Simulation summary

formula  symmetry  theory  remark  highest Γ-point phonon frequency [cm⁻¹]  experimental value
Ta$_{2}$AlC MAX phase  P6$_{3}$/mmc  PBE0  without LO-TO splitting  695  -
spinel ZnGa2O4  Fd-3m  BLYP  without LO-TO splitting  644  highest zone-centre phonon = 706 cm⁻¹ (powder, Raman)
ilmenite-type MgTiO$_{3}$  -  revPBE+D3  without LO-TO splitting  711  highest zone-centre phonon = 714 cm⁻¹ (powder, 293 K, Raman spectroscopy)
rock-salt LiBr  Fm$\bar{3}$m  revPBE+D3  without LO-TO splitting  206  LiBr (Fm-3m): highest zone-centre phonon = 171 cm⁻¹ (film, 295 K, far-infrared transmission minimum)
t-Na$_{3}$PS$_{4}$  -  r²SCAN, harmonic  without LO-TO splitting  560  highest zone-centre phonon = 570 cm⁻¹ (powder, 100 K, Raman)
zinc-blende AlP  F-43m  AM05  without LO-TO splitting  433  zone-centre TO phonon = 54.5 meV, or 440 cm⁻¹ (zincblende)
GaAs  -  revPBE  without LO-TO splitting  246  highest zone-centre phonon = 268.2 cm⁻¹ (far-infrared ellipsometry)
hexagonal close-packed Mg  -  rev-vdW-DF2  without LO-TO splitting  243  highest zone-centre phonon = 7.23 THz (hcp, 290 K, Γ3+ mode, from force-constant fit to measured phonon data)
delafossite CuInO$_{2}$  -  r²SCANh  without LO-TO splitting  685  highest zone-centre phonon = 678 cm⁻¹ (3-layer polytype, powder, Raman)
naquite (FeSi)  -  DFT (PBEsol)  without LO-TO splitting  479  highest zone-centre phonon = 466 cm⁻¹ (cubic, single crystal, 20 K, infrared reflectivity with Kramers-Kronig analysis)
α-Cr$_{2}$O$_{3}$  -  MS2  without LO-TO splitting  678  -
calcite-type FeBO$_{3}$  -  r²SCAN+D3  D3 may have made this false; without LO-TO splitting  1216  -
chalcopyrite CdSiP$_{2}$  -  vdW-DF3-opt2  without LO-TO splitting  467  -
TiN  -  HSE06+D3  without LO-TO splitting  588  -
trippkeite (CuAs$_{2}$O$_{4}$)  -  optB86b-vdW  without LO-TO splitting  734  highest zone-centre phonon = 806.4 cm⁻¹ (tetragonal trippkeite (schafarzikite type), 295 K, Raman spectroscopy)
Ba₂CuTeO₆  No. 12  optB88-vdW  without LO-TO splitting  630  -
zincochromite (ZnCr$_{2}$O$_{4}$)  -  BLYP  without LO-TO splitting  630  highest zone-centre phonon = 692 cm⁻¹ (cubic spinel, single crystal, Raman scattering)
HT-lithium cobaltate  -  DFT (PBE)  without LO-TO splitting  569  highest zone-centre phonon = 595 cm⁻¹ (rhombohedral layered, Raman spectroscopy)
monoclinic CuO  C2/c  revPBE+D3  without LO-TO splitting  528  highest zone-centre phonon = 633.5 cm⁻¹ (monoclinic tenorite, powder, in situ Raman)
bunsenite (NiO)  -  LAK  without LO-TO splitting  366  highest zone-centre phonon = 399 cm⁻¹ (at room temperature, by infrared reflectivity, on a single crystal)
diamond cubic Sn  -  r²SCAN+rVV10  without LO-TO splitting  192  Sn (diamond cubic (alpha-Sn), Fd-3m): highest zone-centre phonon = 198 cm⁻¹ (film, 300 K, Raman spectroscopy)
orthorhombic ZrSnS$_{3}$  Pnma  B3LYP  it relaxed far from the starting structure; without LO-TO splitting  324  highest zone-centre phonon = 331.5 cm⁻¹ (single crystal, 5 K, Raman)
tetragonal WOCl$_{4}$  I4  RPBE  without LO-TO splitting  1001  -
hexagonal close-packed Zn  -  DFT (PBE)  without LO-TO splitting  132  highest zone-centre phonon = 4.57 THz (hcp, 80 K, Γ3+ mode)
K2SO4  Pnma  vdW-DF2  without LO-TO splitting  1055  highest zone-centre phonon = 1146 cm⁻¹ (powder, Raman)
pyrophanite (MnTiO$_{3}$)  -  vdW-DF-cx  without LO-TO splitting  632  highest zone-centre phonon = 684 cm⁻¹ (ilmenite, ceramic, 300 K, Raman spectroscopy)
trigonal PtSe$_{2}$  P$\bar{3}$m1  rVV10  without LO-TO splitting  205  -
monoclinic ZrS$_{3}$  P2$_{1}$/m  revTPSS  it relaxed far from the starting structure; without LO-TO splitting  521  highest zone-centre phonon = 525 cm⁻¹ (Raman)
NdVO4  I41/amd  r²SCAN+D3  without LO-TO splitting  905  highest zone-centre phonon = 871 cm⁻¹ (Raman)
trigonal Li$_{2}$ZrF$_{6}$  P$\bar{3}$1m  vdW-DF-cx  without LO-TO splitting  568  -
B1 CrN  -  revPBE  without LO-TO splitting  510  CrN (Fm-3m): highest zone-centre phonon = 403 cm⁻¹ (film, 300 K, far-infrared ellipsometry)
rock-salt EuS  Fm$\bar{3}$m  revPBE  without LO-TO splitting  180  zone-centre TO phonon = 178 cm⁻¹ (300 K)